DFT results

| crystal | symmetry | system | theory | remark | volume [Å³/atom] | observed |
|---|---|---|---|---|---|---|
| TiMo2Pt | F-43m | - | MACE-MPA-0 (machine-learned potential) | - | 16 | - |
| Zn4SSeTe2 | R3m | - | PET-OMat-S (machine-learned potential) | - | 26 | - |
| C₂HgN₂S₂ | C2/m, no. 12 | under 2 GPa | r2SCAN+D3(BJ) | - | 18 | C2HgN2S2 (C2/m) at ambient pressure: volume = 20.12 Å³/atom (diffraction) |
| MgCd | P4/mmm | - | HSE03+SOC | doubtful: it relaxed to a cell whose proportions differ from the given one's by over 8% | 21 | MgCd (Pmma): volume = 21.31 Å³/atom (diffraction) |
| Ir2ZnSi | P4/mmm | - | r2SCAN-L | - | 14 | - |
| CdCa₄Ba | P4/mmm, no. 123 | (001) biaxial strain, ε = -3% | DFT (PBEsol) | - | 38 | - |
| PdNi₅B₆ | Cm, no. 8 | - | HSE06 hybrid DFT | - | 9 | - |
| PbPt₄Ti₄Si₃ | I4̄2m, no. 121 | - | DFT (PBEsol) | - | 18 | - |
| rhombohedral BaTiO3 | R3m | - | DFT (PBEsol) | - | 13 | volume = 12.84 Å³/atom (diffraction) |
| Rh₃Ca₂As | R3̄m, no. 166 | - | r2SCAN+rVV10 | - | 17 | - |
| CoFeB₂ | Imm2, no. 44 | - | MACE-MPA-0 (machine-learned potential) | - | 8 | - |
| Hg₃Ti₂Hf | P4/mmm, no. 123 | - | r2SCAN meta-GGA | - | 19 | - |
| TiIrRhAl | I-4m2 | - | HSE06 hybrid DFT | - | 14 | - |
| Zn₃HfIn₂ | P4/mmm, no. 123 | - | DFT (PBEsol) | - | 19 | - |
| orthorhombic CaF₂ | - | - | PET-MAD-S 1.6 (machine-learned potential) | - | 12 | CaF2 (Fm-3m): volume = 13.59 Å³/atom (diffraction) |
| Ga₂Mo₂C | P6₃/mmc, no. 194 | - | r2SCAN+rVV10+SOC | - | 14 | - |
| CV2 | P-3m1 | +3% uniaxial strain along [0001] | DFT-LDA | - | 11 | unstrained CV2 (Pbcn): volume = 10.99 Å³/atom (diffraction) |
| Ga₅PSb₄ | Cm, no. 8 | - | r2SCAN meta-GGA | - | 27 | - |
| VAlO₄ | F4̄3m, no. 216 | under 3 GPa | MACE-MPA-0 (machine-learned potential) | - | 21 | - |
| SnSi₃ | Pmmn, no. 59 | (010) biaxial strain, ε = -1.5% | B1WC | - | 22 | - |
| SnCdAs₂ | P4̄m2, no. 115 | - | PET-OMat-S (machine-learned potential) | - | 30 | - |
| In₂YCsI₄Br₂ | P1, no. 1 | [001] axis strained uniaxially by +2% | DFT (PBEsol) | - | 45 | - |
| Sn₂CdPbTe₃Se | Pmmm, no. 47 | - | DFT (PBEsol) | - | 29 | - |
| W2Mo2Si7Ge | I4mm | at 3 GPa | PET-MAD-S 1.6 (machine-learned potential) | - | 13 | - |